Q: What does r2SCAN+rVV10 give for anatase TiO2 (I41/amd) (-2% biaxial strain in the (110) plane)?
A: The volume is 11 Å³ per atom.
When unstrained TiO2 (I41/amd) is measured, the volume is 11.37 Å³/atom (298 K, diffraction).

Q: What does GW (G0W0@PBE) give for half-Heusler NiHfSi?
A: The computed smallest direct gap is 1.847 eV.